Simulation summary

r²SCAN+U+rVV10 run on CaCl₆TlV [P312] finished: volume = 29.0 Å³/atom
DFT (r2SCAN) run on Al₂PtSrZn [I4mm] finished: volume = 20.3 Å³/atom
r²SCAN+rVV10 run on Ag₅AsCl₂Se₄ [Amm2] finished: volume = 23.5 Å³/atom
DFT (r2SCAN) run on Ca₂Ge₄InPt₃ [P-4m2] finished: volume = 19.6 Å³/atom
DFT (r2SCAN) run on CuGa₃Zr₂ [Fmmm] finished: volume = 16.9 Å³/atom
DFT (r2SCAN) run on LaPt2Al [Pnma] finished: volume = 20.8 Å³/atom
DFT (r2SCAN) run on AuBa₂Zn [P4/mmm] finished: volume = 32.8 Å³/atom
DFT (r2SCAN) run on Sc₄SiTe [C2/c] finished: volume = 21.6 Å³/atom
DFT (r2SCAN) run on Au₃Tm [Pmmn] finished: volume = 19.2 Å³/atom [measured: volume 18.83 Å³/atom (diffraction)]
DFT (r2SCAN) run on HgH2P4O12 [P21/c] finished: volume = 12.7 Å³/atom
r²SCAN+rVV10 run on C₅H₇O₂Tl [Iba2] finished: volume = 9.9 Å³/atom [measured: volume 10.48 Å³/atom (223 K, diffraction)]
DFT (r2SCAN) run on LaNi2Rh [R-3m] finished: volume = 16.1 Å³/atom
r²SCAN+U run on Tl3Mg2CoF9 [P-3m1] finished: volume = 13.8 Å³/atom
r²SCAN+U run on Cs₂F₁₂KMo₃ [R-3m] finished: volume = 18.8 Å³/atom
DFT (r2SCAN) run on Ba3Sr4Au2 [C2/m] finished: volume = 52.0 Å³/atom
DFT (r2SCAN) run on RhCuAl2 [P4/mmm] finished: volume = 13.1 Å³/atom
DFT (r2SCAN) run on O₆SnSr₂Zr [Fm-3m] finished: volume = 13.8 Å³/atom
DFT (r2SCAN) run on MnNbRh₆ [P4/mmm] finished: volume = 14.1 Å³/atom
DFT (r2SCAN) run on CaCoIn6 [P4/mmm] finished: volume = 24.2 Å³/atom
DFT (r2SCAN) run on FeHf₂Ru [P4/mmm] finished: volume = 16.2 Å³/atom
DFT (r2SCAN) run on Ba4SrBi3O12 [Im-3m] finished: volume = 16.6 Å³/atom
r²SCAN+U+rVV10 run on Cl₆MnSr₂ [P2₁/c] finished: volume = 25.1 Å³/atom
DFT (r2SCAN) run on MnRhTe₄Ti [P1] finished: volume = 24.5 Å³/atom
r²SCAN+rVV10 run on Ag₂BaGeS₂Se₂ [C2] finished: volume = 24.9 Å³/atom
DFT (r2SCAN) run on CoRh6Ga5 [Immm] finished: volume = 13.4 Å³/atom
r²SCAN+rVV10 run on Cs₃NbS₂Te₂ [Fmm2] finished: volume = 42.3 Å³/atom
r²SCAN+U+rVV10 run on Cl₆Cs₂Cu₂Mn [C2/m] finished: volume = 26.0 Å³/atom
DFT (r2SCAN) run on Ag3MgF6 [P21/c] finished: volume = 13.3 Å³/atom
DFT (r2SCAN) run on Pd₂ScSi₂ [I4/mmm] finished: volume = 16.0 Å³/atom
r²SCAN+U run on Li₂Mn₃O₈Sb [C2/m] finished: volume = 11.0 Å³/atom
DFT (r2SCAN) run on Ba₂N₄NaTc [Pmmn] finished: volume = 18.8 Å³/atom
DFT (r2SCAN) run on AlAsNi₄Pd [P4/mmm] finished: volume = 12.5 Å³/atom